Formula; Symmetry; Case; Theory; Remark; Result; experiment
AgAlHf2O6; P4/mmm; -; MACE-MPA-0 (machine-learned potential); -; cell volume per atom 13.3 Å³ per atom; -
Nb₈AsP₇; C2; (001)-plane biaxial strain: +1.5%; DFT (PBE); -; "cell parameter a 4.825 Å; lattice parameter b 11.63 Å; c-axis lattice parameter 9.446 Å; density ρ 6.485 g/cm3; average nearest-neighbor distance 2.541 Å; minimum first-shell coordination distance d_min of Nb 2.520 Å"; -
In₃AlP₄; P3m1; -; DFT (PBEsol); -; "shear modulus (VRH average) 34.06 GPa; aggregate Young's modulus Y (VRH) 88.07 GPa; elastic stiffness constant C11 119.4 GPa; elastic stiffness constant C12 51.03 GPa; elastic stiffness constant C13 38.85 GPa"; -
trigonal Te; P3₁21; -; PBE+D3(BJ); -; cell volume per atom 32.0 Å³ per atom; volume = 34.00 Å³/atom (diffraction)
Mo4Se7Te; Cm; +1% uniaxial strain along [001]; PET-OMat-S+D3(BJ) (machine-learned potential); -; "E(ε) − E(0) 1.001 meV per atom; uniaxial stress (+ tensile, − compressive) 1.508 GPa"; -
LiInTe2; P-4m2; -; PET-OMat-S (machine-learned potential); without LO-TO splitting; highest Γ-point phonon frequency 302 1/cm; -
MoS₂; -; two-dimensional crystal, in-plane εxx = εyy = -1.2%; DFT (PBEsol); -; ionization energy 5.88 eV; -
ReMoS2Se2; -; sheet; DFT (PBEsol); -; work function 4.44 eV; -
SbBa₃; Fm3̄m; -; BLYP; without LO-TO splitting; highest Γ-point phonon frequency 73 1/cm; -
defect chalcopyrite CdAl₂Te₄; -; -; DFT (PBE); -; cell volume per atom 33.7 Å³ per atom; -
SiGe; Pmm2; (001)-plane biaxial strain: +3%; Tersoff (force field); without LO-TO splitting; highest Γ-point phonon frequency 481 1/cm; Si0.5Ge0.5 (diamond-type random alloy, Fd-3m): highest zone-centre phonon = 490 cm⁻¹ (film, 300 K, Raman scattering)
ZnSnO₃; R3c; (0001)-plane biaxial strain: -2.4%; DFT (PBE); -; calculated band gap 1.13 eV; unstrained ZnSnO3 (R3c): band gap = 3.4 eV
ScTaO4; Cmmm; -; DFT-LDA; -; cell volume per atom 11.5 Å³ per atom; -
SnGe₃; P3m1; (112̄0)-plane biaxial strain: +1.5%; r2SCAN meta-GGA; -; "cell parameter a 4.201 Å; c-axis lattice parameter 6.986 Å; density ρ 5.293 g/cm3; average nearest-neighbor distance 2.534 Å; minimum first-shell coordination distance d_min of Ge 2.498 Å; maximum first-shell bond length around germanium 2.694 Å"; -
In₄AlSb₅; R3m; -; SevenNet-l3i5 (machine-learned potential); -; lowest optical phonon frequency at Γ (imaginary shown as negative) 21.32 1/cm; -
MgSn₅O₆; P4mm; -; PBE+D3(BJ); -; ΔEf -1.51 eV/atom; -